rutile ZnF2 [P42/mnm] / revPBE / electronic permittivity 2.53
rubidium cobalt fluoride (RbCoF3) [Pm-3m] / PBE+D3 / highest phonon at Γ with LO-TO splitting 431 cm⁻¹
chalcopyrite CdSiAs2 [I-42d] / HSE06 hybrid DFT / computed least direct gap 1.43 eV [lab value: band gap = 1.55 eV (chalcopyrite)]
ceria (cerium(IV) oxide) / DFT (PBEsol) / elastic constant C33 358 GPa / elastic constant C44 59.2 GPa / elastic constant C66 59.2 GPa [lab value: C44 = 60 GPa (Brillouin scattering)]